First-principles data

When OsSe2 (Pa-3) is measured, the volume is 17.52 Å³/atom (diffraction). rev-vdW-DF2 predicts that OsSe2 (space group Pa-3) has an atomic volume of 17.9 A^3/atom. In the lab, Y2SiO5 (C2/c) shows a volume of 13.32 Å³/atom (diffraction). HSE06+D3 predicts that X2-Y₂SiO₅ has an atomic volume of 13.0 A^3/atom. vdW-DF-cx gives HfAu₃ (space group Pmmn) an atomic volume of 17.6 A^3/atom. HSEsol gives ErCl₃ (space group C2/m) an atomic volume of 32.1 A^3/atom.